When Fe$_3$CoNi$_2$Ge$_2$ (Fmmm) is calculated with DFT (PBEsol), the V/N is 11 Å3/atom.

When wurtzite GaN (P63mc) (-2% biaxial strain in the (10-10) plane) is calculated with DFT (r2SCAN), the V/N is 11 Å3/atom. Experimentally, unstrained GaN (P63mc) has a volume of 11.52 Å³/atom (diffraction).